First-principles data

According to DFT (PBEsol), GaBP2 (R3m, rhombohedral) (uniaxial strain ε = +1% along [0001]) has a lattice parameter a of 3.503 Å, a lattice constant c of 17.76 Å, a crystal density of 3.761 g/cm³, an average nearest-neighbor distance ⟨dNN⟩ of 2.075 Å, a shortest B–neighbor distance in the first coordination shell of 1.967 Å and a longest B–X distance (X = first-shell neighbor) of 2.113 Å.
According to PET-MAD-S 1.6 (machine-learned potential), Zr2Pt3Se10 (P-3m1, trigonal) (remark: doubtful: it includes the strain energy of another functional's geometry) has a formation enthalpy of -0.88 eV/atom.
According to GW (G₀W₀@PBE), Ge3SiO8 (Immm, orthorhombic) has a calculated smallest direct gap of 4.042 eV.
At the DFT (LDA) level, NbReS4 (R3m) (at 1.5 GPa) shows a magnetic moment per atom of 0.00 μ_B/atom.
At the HSE06@PBE level, Lu2YAl3O9 (Cmmm, orthorhombic) shows a calculated smallest direct gap of 5.403 eV.
According to hybrid DFT (HSE06), TaVO5 (Pm, monoclinic) has a calculated electronic band gap of 1.84 eV.
At the revTPSS level, TaMoN2 (P-6m2, hexagonal) (at 6 GPa) shows a calculated electronic band gap of 0.00 eV.
At the DFT (r2SCAN) level, GaAl6P7 (Cm) (-1% biaxial strain in the (010) plane) shows a longest Ga–X distance (X = first-shell neighbor) of 2.365 Å and a (010) out-of-plane strain of 0.619 %.
At the DFT (r2SCAN) level, a nanosheet of Ge4SSeTe2 (remark: doubtful) shows an E_vac − E_CBM of 3.72 eV.
At the DFT (LDA) level, bcc elemental iron (Im-3m, cubic) shows a magnetic moment per atom of 2.01 μ_B/atom. Experiment gives it a saturation moment per atom of 2.22 μB (from saturation magnetisation).
At the PET-OMat-S (machine-learned potential) level, a nanosheet of Sb2SeTe2 (ε_biax = -0.5% in plane) (remark: without LO-TO splitting) shows a highest-frequency Γ mode without LO–TO splitting of 177 cm-1.
According to DFT (r2SCAN), anti-Ruddlesden-Popper Ba4Sb2O (uniaxial strain ε = -1.5% along [110]) has a calculated electronic band gap of 0.93 eV.
At the MEAM (force field) level, w-aluminium nitride (under biaxial strain of +1% in the (0001) plane) shows a mean atomic volume of 10.5 Å³/atom. In experiments on unstrained AlN (P63mc), the volume is 10.43 Å³/atom (diffraction).
According to DFT (PBE), SnHf2SiO8 (P2) has a calculated electronic band gap of 3.58 eV.
At the HSE06@PBE level, Zr2GeSiO8 (P3, trigonal) (uniaxial strain ε = +0.75% along [11-20]) shows a calculated smallest direct gap of 6.300 eV.
According to DFT (PBEsol), GaVCGe (P3m1) (at 1.5 GPa) (remark: doubtful) has a magnetic moment per atom of 0.18 μ_B/atom.
At the DFT (r2SCAN) level, fluorite-type magnesium difluoride (Fm-3m, cubic) (remark: without LO-TO splitting) shows a highest-frequency Γ mode without LO–TO splitting of 408 cm-1. As measured, MgF2 (rutile, P42/mnm) has a highest zone-centre phonon of 511.2 cm⁻¹ (single crystal, 300 K, Raman spectroscopy).
At the r²SCAN+rVV10 level, Sn2SSe (Amm2, orthorhombic) shows a hole conductivity effective mass (directional harmonic mean) of 0.140 m₀.
At the DFT (PBEsol) level, TiMnGa2 (Cmmm, orthorhombic) (under biaxial strain of +0.75% in the (001) plane) shows a lattice parameter a of 5.400 Å, a b of 10.90 Å, a lattice constant c of 3.849 Å, a crystal density of 7.106 g/cm³, an average nearest-neighbor distance ⟨dNN⟩ of 2.648 Å and a shortest Ga–neighbor distance in the first coordination shell of 2.630 Å.
According to DFT (PBEsol), PdNi3 (Fm-3m) (remark: doubtful) has a magnetic moment per atom of 0.54 μ_B/atom. When Ni0.75Pd0.25 (alloy, Fm-3m) is measured, the saturation moment per atom is 0.59 μB.
At the DFT (PBE) level, TiMoCN (R3m, rhombohedral) shows a mean atomic volume of 10.1 Å³/atom.
According to DFT (PBE), Hf2ZrSSe5 (P3m1, trigonal) (remark: doubtful: the gap is so narrow that the bands may be inverted) has an electron effective mass m* of 0.49 m₀.
At the DFT (PBEsol) level, Ti2C (Fd-3m) shows a formation enthalpy of -0.73 eV/atom.
According to SCAN, Co3Pd2 (I4/mmm, tetragonal) (FM spin arrangement) has a density of states within about 0.4 eV of the Fermi energy of 0.704 states/eV per atom, a spin polarization around the Fermi energy of -61.56 % and a largest local spin magnetic moment μ_spin of 2.127 Bohr magnetons.
According to HSE03, PbTiO2S (Amm2, orthorhombic) (at 4 GPa) has a calculated smallest direct gap of 1.677 eV.
At the DFT (r2SCAN) level, HfTaN2 (Amm2) (+3% uniaxial strain along [001]) shows a mean atomic volume of 11.3 Å³/atom.
According to vdW-DF-C09, a sheet of HfSnS2Se2 has a density of states within about 0.2 eV of the Fermi energy of 0.171 states/eV per atom.
According to RPBE, HfTa3C4 (Pm-3m) has a density of states within about 0.2 eV of the Fermi energy of 0.291 states/eV per atom.
At the DFT (PBE) level, NbMoO5 (Amm2, orthorhombic) (-1.5% strain along [001], no Poisson relaxation) shows a density of states within about 0.2 eV of the Fermi energy of 0.271 states/eV per atom, a spin polarization around the Fermi energy of 10.68 % and a largest local spin magnetic moment μ_spin of 0.550 Bohr magnetons.
According to PBE0, In3AlGa2N6 (P31m, trigonal) has a calculated electronic band gap of 2.54 eV.
According to vdW-DF-cx, CoN2 (cobalt dinitride) (P-3m1, trigonal) has a density of states within about 0.2 eV of the Fermi energy of 0.820 states/eV per atom and a ⟨vF⟩ of 3.230 10⁵ m/s.
According to DFT (PBE), ilmenite-type zinc metagermanate (R-3, rhombohedral) (under biaxial strain of -1% in the (10-10) plane) has a calculated electronic band gap of 2.17 eV.